Calculated properties

Crystal & Space group & System & Theory & Remark & Formation energy [eV/atom] & experiment \\
\hline
BaSrHfZrO6 & No. 216 & - & GGA-PBE & - & -3.29 & - \\
InGa5As3Sb3 & Cm & - & GGA-PBE & - & -0.22 & - \\
SnSSe & No. 8 & sheet, 1L & PET-OMat-S+D3(BJ) (machine-learned potential) & - & -0.37 & - \\
Zn5S4Se & Imm2 & - & GGA-PBE & - & -0.79 & - \\
Sn2SeS3 & No. 166 & - & PW91 & doubtful: it includes the strain energy of another functional's geometry & -0.38 & - \\
K2NiAs2 & No. 63 & - & GGA-PBE & doubtful: it includes the strain energy of another functional's geometry & -0.41 & - \\
CsBSe3 & P21/c & - & GGA-PBEsol & - & -0.58 & - \\
In2NAs & No. 156 & - & PBE+D4 & doubtful: it includes the strain energy of another functional's geometry & 0.15 & - \\
Bi5SbTe9 & - & sheet & r²SCAN & - & -0.23 & - \\
hexagonal Y2O3 & No. 164 & - & GGA-PBE & doubtful: it includes the strain energy of another functional's geometry & -3.51 & Y2O3 (Ia-3): formation enthalpy -1905.3 kJ/mol (298 K) \\
GeTiN2O & No. 4 & - & GGA-PBEsol & - & -1.26 & - \\
Sr2Pt2Cd & No. 71 & - & GGA-PBE & doubtful: it includes the strain energy of another functional's geometry & -0.69 & - \\
SnSi2GeO8 & No. 5 & - & r²SCAN & - & -2.29 & - \\
Mn9Ag2IrN3 & P-3m1 & - & PBE+rVV10L & doubtful: it includes the strain energy of another functional's geometry & -0.13 & - \\
Ta2O5 & No. 12 & - & DFT-LDA & - & -3.17 & Ta2O5 (phase not stated): formation enthalpy -489 kcal/mol (298 K) \\
SnBiSbTe4 & No. 160 & sheet, 1L & SevenNet-l3i5 (machine-learned potential) & doubtful: it includes the strain energy of another functional's geometry & -0.22 & - \\
NbSbO5 & No. 36 & - & SevenNet-0 (machine-learned potential) & - & -1.86 & - \\
ZnGeBr6 & No. 146 & - & PET-MAD-S 1.6+D3(BJ) (machine-learned potential) & - & -0.91 & - \\
Sr2Bi & No. 139 & - & PBE+D3 & doubtful: it includes the strain energy of another functional's geometry & -0.78 & - \\
SnF2 & No. 225 & - & DFT-LDA & - & -2.35 & SnF2 (C2/c): formation enthalpy -672.1 kJ/mol (at 298 K, by solution calorimetry) \\
Ga2AsSb & No. 156 & - & vdW-DF2 & doubtful: it includes the strain energy of another functional's geometry & -0.16 & - \\
Hf3Ti5Si8 & No. 6 & - & TPSS & doubtful: it includes the strain energy of another functional's geometry & -0.84 & - \\
Ta3ZrNb2Sn2 & No. 25 & - & LAK & doubtful: it includes the strain energy of another functional's geometry & -0.04 & - \\
BiSbS3 & No. 160 & - & PBE+D3(BJ) & - & -0.41 & - \\